Simulation summary

Task: estimate the r²SCAN+rVV10 result for Ba$_{2}$BeSb$_{2}$ [Ibam].
Answer: atomic volume 33.8 Å³/atom

Task: estimate the r2SCAN result for CCoU [P4$_{2}$/mmc].
Answer: atomic volume 15.2 Å³/atom

Q: What does OFR2 give for Bi$_{2}$PtRh [P$\bar{3}$m1]?
A: The atomic volume is 21.6 Å³/atom.

Task: estimate the r²SCAN+rVV10 result for Ge$_{4}$KNb$_{16}$Te$_{16}$ [P4/m].
Answer: atomic volume 28.9 Å³/atom

Task: estimate the r2SCAN result for AsBrS$_{2}$Zn$_{4}$ [I$\bar{4}$].
Answer: atomic volume 21.9 Å³/atom

Task: estimate the r2SCAN result for Cr$_{16}$H [P$\bar{4}$m2] (treated as non-magnetic).
Answer: atomic volume 10.8 Å³/atom

Task: estimate the r²SCAN+rVV10 result for Ba$_{2}$O$_{3}$Tl$_{2}$ [R$\bar{3}$m].
Answer: atomic volume 21.9 Å³/atom

Q: What does r2SCAN give for Ir$_{2}$OTi$_{3}$V [Fd$\bar{3}$m]?
A: The atomic volume is 13.6 Å³/atom.

Task: estimate the r2SCAN result for aluminum telluride [P4$_{2}$/mnm].
Answer: atomic volume 34.0 Å³/atom

Q: What does r²SCAN+rVV10 give for silver indium telluride [P$\bar{4}$m2]?
A: The atomic volume is 33.5 Å³/atom.
Experiment gives AgInTe2 (I-42d) a volume of 33.02 Å³/atom (diffraction).

Task: estimate the r2SCAN result for Co2CuTe [P-3m1].
Answer: atomic volume 17.5 Å³/atom

Task: estimate the r2SCAN result for LaMnNb$_{15}$O$_{48}$Sr$_{7}$ [P1].
Answer: atomic volume 13.1 Å³/atom

Q: What does r2SCAN give for KPdNb3O9 [Pnc2]?
A: The atomic volume is 12.6 Å³/atom.

Q: What does r2SCAN give for C$_{2}$TaV$_{2}$Zn [P6$_{3}$/mmc]?
A: The atomic volume is 11.8 Å³/atom.

Q: What does r2SCAN give for As$_{2}$Cu$_{8}$KSi$_{6}$Sm$_{3}$ [P4/mmm]?
A: The atomic volume is 17.2 Å³/atom.

Task: estimate the r2SCAN result for Ca$_{4}$HfN$_{4}$ [Cmcm].
Answer: atomic volume 17.0 Å³/atom

Task: estimate the r2SCAN result for HfFeAl [Cmcm].
Answer: atomic volume 15.7 Å³/atom

Task: estimate the r2SCAN result for BiBr$_{2}$CaFO [P4/nmm].
Answer: atomic volume 21.4 Å³/atom

Task: estimate the r2SCAN result for Ge$_{9}$O$_{16}$ [P1].
Answer: atomic volume 10.2 Å³/atom

Task: estimate the r²SCAN+rVV10 result for Cd$_{2}$S$_{3}$Zn [Cmc2$_{1}$].
Answer: atomic volume 22.9 Å³/atom

Q: What does r²SCAN+rVV10 give for CdO$_{6}$Sb$_{2}$ [P321]?
A: The atomic volume is 12.3 Å³/atom.

Q: What does r2SCAN give for KNa2Zr5Ni4Cu2Sn6 [P3m1]?
A: The atomic volume is 23.5 Å³/atom.

Q: What does r²SCAN+rVV10 give for AgLiMgO$_{4}$Sn [P2$_{1}$/c]?
A: The atomic volume is 11.4 Å³/atom.

Task: estimate the r²SCAN+rVV10 result for LiN$_{28}$Si$_{14}$TiW$_{6}$ [R3].
Answer: atomic volume 10.6 Å³/atom

Task: estimate the r²SCAN+rVV10 result for orthorhombic calcium stannate.
Answer: atomic volume 12.3 Å³/atom
Experimentally, CaSnO3 (Pnma) has a volume of 12.42 Å³/atom (diffraction).

Task: estimate the r²SCAN+rVV10 result for NbSi$_{4}$Ta [P6$_{2}$22].
Answer: atomic volume 14.4 Å³/atom

Q: What does r2SCAN give for AgTa$_{5}$ [C2/m]?
A: The atomic volume is 18.0 Å³/atom.

Q: What does r²SCAN+rVV10 give for Bi$_{3}$IO$_{2}$SSe [P4nc]?
A: The atomic volume is 24.0 Å³/atom.

Q: What does PBEsol give for KO$_{5}$V$_{2}$ [P2$_{1}$/m]?
A: The atomic volume is 17.0 Å³/atom.

Q: What does r²SCAN+rVV10 give for SrAlSiN3 [Cc]?
A: The atomic volume is 12.2 Å³/atom.

Task: estimate the r2SCAN result for CaO$_{6}$PrSbSr [P$\bar{1}$].
Answer: atomic volume 14.4 Å³/atom

Task: estimate the r²SCAN+rVV10 result for As$_{4}$Mg$_{2}$SiSn [I$\bar{4}$].
Answer: atomic volume 25.2 Å³/atom